DFT results

DD-r²SCANH run on digallium pentatelluride (Ga2Te5) (I4/m), Te-site Ta (Ta_Te) (3-fold site), 1-in-20 replacement (remark: doubtful) finished: calculated maximum bandgap in the neighbourhood of the Fermi energy = 0.476 eV, calculated HOMO-LUMO energy gap ΔE_HL = 0.476 eV; vs lab value: Ga2Te5 (I4/m): smallest direct gap 1.36 eV (film, optical absorption corrected for scattering)
DD-r²SCANH run on melilite-type Sr2MnGe2OS6, Ge-site Sb (Sb_Ge), 1-in-8 replacement (remark: not the ground state; doubtful) finished: calculated maximum bandgap in the neighbourhood of the Fermi energy = 1.999 eV; vs lab value: undoped Sr2MnGe2OS6 (P-421m): band gap 3.51 eV (optical)
HSE run on Pb3SnSeTe3 (P4mm), Te-site Bi (Bi_Te) (next to 6 Pb), 1-in-12 replacement finished: calculated maximum bandgap in the neighbourhood of the Fermi energy = 0.314 eV, calculated HOMO-LUMO energy gap ΔE_HL = 0.000 eV
GGA-PBEsol run on Al2PAs (P3m1), Al-site Sn (Sn_Al) (site 5 of 8), 1-in-32 replacement (remark: doubtful: the moment doesn't fit the electron count, so bands are partly filled on this k-mesh) finished: calculated maximum bandgap in the neighbourhood of the Fermi energy = 0.573 eV, calculated HOMO-LUMO energy gap ΔE_HL = 0.000 eV
HSE run on Ga2BiSbO8 (Cmmm), neutral vacancy on the Ga sublattice (V_Ga), 48 atoms per supercell (remark: doubtful) finished: calculated maximum bandgap in the neighbourhood of the Fermi energy = 0.991 eV
r²SCAN run on NaO (P63/mmc), N substituting for O, 1 in 16 finished: calculated maximum bandgap in the neighbourhood of the Fermi energy = 1.079 eV, calculated HOMO-LUMO energy gap ΔE_HL = 0.000 eV
HISS run on Ga2Al4P3As3 (P3m1) finished: calculated maximum bandgap in the neighbourhood of the Fermi energy = 2.237 eV, calculated HOMO-LUMO energy gap ΔE_HL = 2.237 eV
AM05 run on double perovskite Sr2AlTaO6 (Fm-3m) finished: calculated maximum bandgap in the neighbourhood of the Fermi energy = 3.527 eV, calculated HOMO-LUMO energy gap ΔE_HL = 3.527 eV